Simulation summary

| formula | space group | system | theory | remark | polycrystalline P-wave velocity [km/s] | transverse sound velocity vt of the polycrystalline aggregate [km/s] | Debye temperature from elastic constants [K] | lab value |
|---|---|---|---|---|---|---|---|---|
| CsScF4 | I-4m2 | on the lattice of CsGaF4 | GGA-PBEsol | doubtful | 3.208 | 1.624 | 200.8 | - |
| cubic Cd2Bi2O7 | Fd-3m, cubic | - | MACE-MPA-0 (machine-learned potential) | - | 4.698 | 2.592 | 352.4 | - |
| cubic Ru3Sb | Pm-3m, cubic | constrained to the Ni3Sb lattice | SevenNet-l3i5 (machine-learned potential) | - | 6.649 | 2.555 | 367.7 | - |
| B1 zirconium nitride | - | - | PET-OMAD-S (machine-learned potential) | - | 7.514 | 4.257 | 619.4 | Debye temperature 515 K (calorimetric) |
| fluorite-type AuGa2 | - | - | CHGNet 0.3.0 (machine-learned potential) | - | 2.850 | 0.640 | 80.20 | Debye temperature 140 K (from 197Au recoil-free fraction, Mössbauer recoil-free fraction) |
| MnFeNi6 | Fm-3m | - | MEAM (force field) | - | 5.716 | 2.970 | 441.4 | - |
| cubic RuCrCoSi | F-43m, cubic | - | MACE-MPA-0 (machine-learned potential) | - | 6.046 | 2.713 | 395.9 | - |
| cubic AlPb2TaO6 | Fm-3m, cubic | - | SevenNet-0 (machine-learned potential) | - | 5.432 | 2.909 | 417.7 | - |
| hexagonal gallium arsenide | P63/mmc, hexagonal | - | LDA | - | 4.163 | 1.826 | 232.1 | GaAs (F-43m): longitudinal speed of sound 5.24 km/s, transverse speed of sound 3.35 km/s (single crystal, 300 K, piezoelectrically active shear mode), Debye temperature 356 K (210 K, calorimetric) |
| A15 trimolybdenum silicide | - | - | GGA-PBE | - | 6.894 | 3.823 | 516.8 | Debye temperature 560 K (polycrystal, calorimetric, low-temperature specific heat) |
| orthorhombic B3P2N | Cmc21, orthorhombic | - | GFN1-xTB (tight binding) | - | 11.78 | 7.347 | 1124 | - |
| cubic W3Pt | Pm-3m, cubic | - | MACE-MPA-0 (machine-learned potential) | - | 4.670 | 2.167 | 290.0 | - |
| fcc copper | - | - | GFN1-xTB (tight binding) | - | 3.564 | 1.530 | 213.7 | longitudinal speed of sound 5 km/s (298 K), transverse speed of sound 2270 m/s (298 K, rolled), Debye temperature 315 K (3-layer polytype, calorimetric, fitted where Cm = half of 3R) |
| cubic SnHg3Hf4O12 | Im-3, cubic | - | MACE-MPA-0 (machine-learned potential) | - | 4.987 | 2.416 | 340.5 | - |
| cubic SrVO3 | Pm-3m | at 12 GPa | SevenNet-l3i5 (machine-learned potential) | - | 7.728 | 3.133 | 472.8 | - |
| SrCaNb2O6 | Fm-3m | - | MACE-MPA-0 (machine-learned potential) | - | 7.374 | 3.744 | 526.4 | - |
| cubic calcium hexaboride | Pm-3m, cubic | constrained to the LaB6 lattice | AM05 | - | 10.35 | 5.840 | 895.8 | unstrained CaB6 (Pm-3m): Debye temperature 1085 K |
| cubic iron monosilicide | P213, cubic | constrained to the RuSi lattice | MACE-MPA-0 (machine-learned potential) | - | 4.949 | 3.585 | 488.3 | unstrained FeSi (P213): Debye temperature 690 K (from elastic constants, ultrasonic elastic constants) |
| Mg2Pb | Fm-3m | on the lattice of Mg2Sn | GGA-PBEsol | - | 3.798 | 2.126 | 239.4 | unstrained Mg2Pb (Fm-3m): Debye temperature 275 K (from elastic constants, from measured elastic constants) |
| cubic iron monoaluminide | Pm-3m, cubic | - | EAM (force field) | - | 5.062 | 2.744 | 383.3 | - |
| pyrochlore lutetium hafnate | Fd-3m, cubic | - | SevenNet-0 (machine-learned potential) | - | 5.620 | 3.120 | 442.9 | - |
| ErNi4Ag | F-43m | - | MACE-MPA-0 (machine-learned potential) | - | 4.790 | 2.531 | 349.4 | - |
| CsBiO3 | Pm-3m | on the lattice of RbBiO3 | GGA-PBEsol | - | 5.104 | 3.015 | 399.4 | - |
| cubic ordered Zn0.25Cd0.75Se | P-43m, cubic | - | Stillinger-Weber (force field) | - | 4.200 | 2.366 | 263.2 | - |
| cubic Sr2GaBiO6 | Fm-3m, cubic | - | PET-OMat-S (machine-learned potential) | - | 5.740 | 3.236 | 447.5 | - |
| rock-salt CaO | Fm-3m | - | rigid-ion Morse (force field) | - | 7.797 | 4.389 | 609.0 | longitudinal speed of sound 7.945 km/s (lime, polycrystal, 298 K, 98% dense, ultrasonic interferometry), transverse speed of sound 4.739 km/s (rock salt, 273 K, Hill average of single-crystal constants, ultrasonic pulse), Debye temperature 673 K (298 K, from elastic constants, sound velocities) |
| tausonite (strontium titanate) | - | - | GGA-PBEsol | - | 8.144 | 4.774 | 691.7 | longitudinal speed of sound 8.029 km/s (perovskite, cubic, 298 K, Hill average of single-crystal constants, ultrasonic pulse), transverse speed of sound 4.78 km/s (perovskite structure, polycrystal), Debye temperature 433 K (oxygen-deficient, n-type) |
| cubic ordered ZnTe0.25Se0.75 | P-43m, cubic | - | PET-OMAD-S (machine-learned potential) | - | 4.142 | 2.208 | 255.5 | - |
| rock-salt rubidium fluoride | - | - | SevenNet-0 (machine-learned potential) | - | 3.374 | 1.847 | 214.1 | longitudinal speed of sound 3.416 km/s (rock salt, 295 K, Hill average of single-crystal constants, ultrasonic pulse), transverse speed of sound 1.82 km/s (rock salt, polycrystal), Debye temperature 228 K |
| orthorhombic Al3PAs2 | Imm2, orthorhombic | - | GGA-PBE | - | 6.330 | 3.627 | 424.2 | - |
| CsCl-type ruthenium aluminide | - | constrained to the RuGa lattice | PET-MAD-S 1.6 (machine-learned potential) | - | 6.367 | 3.574 | 497.6 | - |
| fluorite-type CoSi2 | Fm-3m | - | GFN1-xTB (tight binding) | - | 7.045 | 3.046 | 428.4 | Debye temperature 520 K (calorimetric, low-temperature specific heat) |